We ran LAK on Pb2CdWO6 (space group Imm2) (remark: doubtful: it includes the strain energy of another functional's geometry) and found that its E_f is -1.9 eV per atom.
When Au2BrF (space group I41md) is calculated with r2SCAN+D3(BJ)-ATM, the elastic stiffness c33 is 56.71 GPa, the elastic stiffness c44 is 4.10 GPa, the Poisson's ratio from the Hill-averaged bulk and shear moduli is 0.402, the longitudinal sound speed in the polycrystalline material is 1.870 km/s, the transverse wave speed cT in a polycrystalline solid is 0.757 km/s and the θD from the mean sound velocity is 90.77 K.
We ran GGA-PBEsol on Zr6NbN7 (space group R-3m) (ε_biax = -1% in the (0001) plane) and found that its V/N is 11 A^3/atom.
When AlGaMgO4 (space group R3m) is calculated with MACE-MPA-0 (machine-learned potential), the E_f is -2.5 eV per atom.
When Zn4Ga2O7 (space group P63/mmc) is calculated with revTPSS (remark: doubtful: it includes the strain energy of another functional's geometry), the E_f is -1.5 eV per atom.
When TlInNP (space group R3m) (P = 1.5 GPa) is calculated with r2SCAN+SOC, the N(EF) is 0.155 states/eV per atom.
When double perovskite BYNO (ε_biax = -1% in the (111) plane) is calculated with GGA-PBEsol (remark: without LO-TO splitting), the highest optical phonon frequency at Γ is 817 cm⁻¹. When unstrained Ba2YNbO6 (Fm-3m) is measured, the highest zone-centre phonon is 806 cm⁻¹ (powder, Raman).
We ran TPSS on PtAg (space group P63/mmc) and found that its V/N is 16 A^3/atom.
We ran PW91 on Li2NbOsO6 (space group R3) (remark: doubtful: it includes the strain energy of another functional's geometry) and found that its E_f is -2.0 eV per atom.
We ran PET-MAD-S 1.6 (machine-learned potential) on PtNiSi2 (space group Pmn21) (ε_biax = -1% in the (001) plane) and found that its V/N is 13 A^3/atom.
We ran PET-OMat-S (machine-learned potential) on In2GaAlN4 (space group Pm) and found that its V/N is 14 A^3/atom.
When VCuCl2F (space group C2/m) (P = 3 GPa) is calculated with r²SCAN, the unit cell dimension a is 7.919 Å, the b lattice parameter is 6.690 Å, the unit cell dimension c is 6.629 Å, the volumetric mass density is 4.029 g/cm^3, the ⟨dNN⟩ is 2.222 Å and the minimum first-shell distance around Cu is 2.383 Å.
When VMoSe5 (space group I4mm) is calculated with revPBE (remark: doubtful: it includes the strain energy of another functional's geometry), the E_f is 0.0 eV per atom.
When β-sodium disulfide is calculated with GGA-PBE (remark: doubtful), the hole effective mass (harmonic mean over directions) is 0.971 m_0.
When Al2Ga2P3As (space group Pm) (P = 1.5 GPa) is calculated with GLLB-SC, the CBM effective mass is 0.31 m_0.
We ran GGA-PBE on Mg4ZnO5 (space group R-3m) and found that its θD from the mean sound velocity is 748.7 K.
We ran MACE-MPA-0 (machine-learned potential) on CePb2TaO6 (space group R3) and found that its V/N is 16 A^3/atom.
We ran LDA on SnSi4C5 (space group I-4m2) ((100) in-plane biaxial strain of +1.5%, no out-of-plane cell relaxation) (remark: doubtful) and found that its hole effective mass (harmonic mean over directions) is 0.530 m_0.
When InGa5N6 (space group Cm) (uniaxial [001] strain of +3%, laterally clamped) is calculated with GGA-PBEsol, the CBM effective mass is 0.12 m_0.
We ran GGA-PBEsol on VWO4 (space group Cmmm) (P = 5 GPa) and found that its unit cell dimension a is 6.587 Å, its b lattice parameter is 6.745 Å, its unit cell dimension c is 2.767 Å, its volumetric mass density is 8.072 g/cm^3, its ⟨dNN⟩ is 1.927 Å and its average distance from the V site to its 6 nearest neighbors is 1.941 Å.
We ran optB88-vdW on MgSn3Cd2O6 (space group P4mm) (at 1.5 GPa) and found that its CBM effective mass is 1.33 m_0.
When Sc3BAlN5 (space group Cm) is calculated with GGA-PBEsol, the volumetric mass density is 3.903 g/cm^3, the ⟨dNN⟩ is 1.869 Å, the unit cell dimension a is 10.79 Å, the b lattice parameter is 2.971 Å, the unit cell dimension c is 7.565 Å and the conventional unit-cell parameter β is 121.6 deg.
When YMn6Sn6 (space group P6/mmm) (+2.4% uniaxial strain along [0001]) is calculated with SevenNet-l3i5 (machine-learned potential), the E_strained − E_unstrained is 5.767 meV/atom and the uniaxial stress (+ tensile, − compressive) is 4.128 GPa.
We ran LDA on rutile tungsten dioxide (ε_biax = -1.2% in the (001) plane) (remark: doubtful) and found that its density of electronic states g(E) within roughly 0.2 eV on either side of the Fermi level is 0.260 states/eV per atom.
We ran PET-OMAD-S (machine-learned potential) on Cd4HgS5 (space group P3m1) (+0.8% axial strain in the [0001] direction) and found that its V/N is 25 A^3/atom.
When HfTiN (space group Cmmm) (ε_biax = -1% in the (100) plane) is calculated with PET-MAD-S 1.6 (machine-learned potential), the V/N is 14 A^3/atom.
We ran r²SCAN on SnGeS3Se (space group Ima2) and found that its CBM effective mass is 0.41 m_0.
When K2ZnMn2O6 (space group C2221) is calculated with r²SCAN, the maximum local spin moment is 2.850 μ_B.
When CdZn5S5Se (space group P3m1) is calculated with Stillinger-Weber (force field), the shear modulus (VRH average) is 31.74 GPa, the E_Hill is 84.22 GPa, the elastic stiffness c11 is 124.7 GPa, the elastic stiffness c12 is 57.74 GPa, the elastic stiffness c13 is 57.60 GPa and the elastic stiffness c33 is 134.7 GPa.
We ran GGA-PBE on TiCo2Hg (space group Fm-3m) (on the lattice of TiCo2Sn) (remark: without LO-TO splitting) and found that its highest optical phonon frequency at Γ is 213 cm⁻¹.
We ran PET-MAD-S 1.6 (machine-learned potential) on ferroelectric LN (ε_biax = -3% in the (0001) plane) and found that its E_strained − E_unstrained is 13.01 meV/atom and its average in-plane normal stress (+ tensile, − compressive) is -7.043 GPa.
We ran GFN1-xTB (tight binding) on WSSe (space group P-3m1) (-0.75% uniaxial strain along [11-20]) and found that its calculated smallest valence-to-conduction band gap at the same k-point is 2.117 eV. As measured, WSSe (alloy, P63/mmc) has an optical gap of 1.77 eV (1 layer, micro-photoluminescence peak).